DFT results

Task: estimate the PET-MAD-S 1.6 (machine-learned potential) result for GaIn2Sb3 [Cmcm] (remark: doubtful: it relaxed to a cell whose proportions differ from the given one's by over 8%).
Answer: cell volume per atom 31.7 Å3/atom

Q: What does PET-MAD-S 1.6 (machine-learned potential) give for CdHgSTe [Pmm2]?
A: The cell volume per atom is 30.2 Å3/atom.

When unstrained LaHg2 (P6/mmm) is measured, the volume is 25.83 Å³/atom (diffraction).
Q: What does r2SCAN meta-GGA give for LaHg2 [P6/mmm] (-2% biaxial strain in the (0001) plane)?
A: The cell volume per atom is 26.4 Å3/atom.

Task: estimate the DFT (PBEsol) result for CaSrTi2O6 [P4/mmm].
Answer: cell volume per atom 11.6 Å3/atom

Q: What does MACE-MPA-0 (machine-learned potential) give for VNbCN [R3m] (-2.4% biaxial strain in the (0001) plane)?
A: The cell volume per atom is 9.8 Å3/atom.

Q: What does PBE+D3(BJ) give for Al4Te2SeS [P3m1]?
A: The cell volume per atom is 26.6 Å3/atom.

Q: What does DFT (PBEsol) give for Pd5PtGe3 [Amm2]?
A: The cell volume per atom is 14.8 Å3/atom.

Q: What does GFN1-xTB (tight binding) give for CuPt-ordered Ga2PAs (+1.5% uniaxial strain along [0001])?
A: The cell volume per atom is 23.4 Å3/atom.

Task: estimate the MACE-MPA-0 (machine-learned potential) result for ZnAl2ZrN4 [Pm] (at 3 GPa).
Answer: cell volume per atom 12.1 Å3/atom

Task: estimate the r2SCAN meta-GGA result for GeSi2C2Sn [Imm2] (+1.5% biaxial strain in the (010) plane).
Answer: cell volume per atom 15.1 Å3/atom

Q: What does DFT (PBEsol) give for CdZnO2 [P3m1]?
A: The cell volume per atom is 13.9 Å3/atom.

When unstrained ScN (Fm-3m) is measured, the volume is 10.94 Å³/atom (diffraction).
Task: estimate the PET-MAD-S 1.6 (machine-learned potential) result for rock-salt scandium nitride [Fm-3m] (+3% biaxial strain in the (111) plane).
Answer: cell volume per atom 11.8 Å3/atom

In the lab, NiAl (Pm-3m) at ambient pressure shows a volume of 11.96 Å³/atom (diffraction).
Task: estimate the SCAN result for B2 nickel monoaluminide (at 10 GPa).
Answer: cell volume per atom 11.0 Å3/atom

Task: estimate the MACE-MPA-0 (machine-learned potential) result for Al8P7As [Pmm2] (+1% uniaxial strain along [010]).
Answer: cell volume per atom 21.1 Å3/atom

Measurements on Ca3SnO (Pm-3m) find a volume of 22.59 Å³/atom (diffraction).
Q: What does DFT (PBE) give for antiperovskite Ca3SnO [Pm-3m]?
A: The cell volume per atom is 22.7 Å3/atom.

Task: estimate the RPBE result for B20 ruthenium monosilicide (+0.75% biaxial strain in the (110) plane).
Answer: cell volume per atom 13.6 Å3/atom